Simulation summary

Formula, Symmetry, Case, lab value, Functional, Remark, Result
tetragonal ZrTiO₄ (zirconium titanate), I4₁/a, "(001) face, 10.4 Å slab", "bulk ZrTiO4 (alloy, Pbcn): band gap 3.65 eV (diffuse reflectance at room temperature)", DFT-PBEsol, -, calculated bandgap energy 3.08 eV
rhombohedral K₂ClBr (11-20), R-3m, 9.2 Å slab, -, PBE+D4, doubtful: it includes the strain energy of another functional's geometry, surface energy per unit area 0.28 J m-2
monoclinic CuCo, C2/m, -, -, PET-OMat-S (machine-learned potential), without LO-TO splitting, highest optical phonon frequency at Γ 276 1/cm
rhombohedral AlInPAs (11-20), R3m, 4.1 Å slab, -, DFT-PBEsol, -, electron affinity χ 3.74 eV
SnGe3, R3m, "(11-20) surface, 4.2 Å film, hydrogen-capped", -, DFT-PBE, -, ionization potential 4.89 eV
monoclinic Ga₃In₂As₅ (010), Cm, 8.2 Å slab, -, MACE-MPA-0+D3(BJ) (machine-learned potential), -, surface energy per unit area 0.71 J m-2
orthorhombic SnGeSi₂O₈, Cmm2, "neutral oxygen vacancy defect (next to 1 Ge and 2 Si), cell size N_atoms = 24", -, HSE06@PBE, -, calculated largest eigenvalue gap in the neighborhood of the Fermi level 3.296 eV; calculated energy gap between occupied and unoccupied states 3.296 eV
MgIn3, Pm-3m, "(111) surface, 8.0 Å film", -, PET-OMat-S (machine-learned potential), -, surface energy per unit area 0.34 J m-2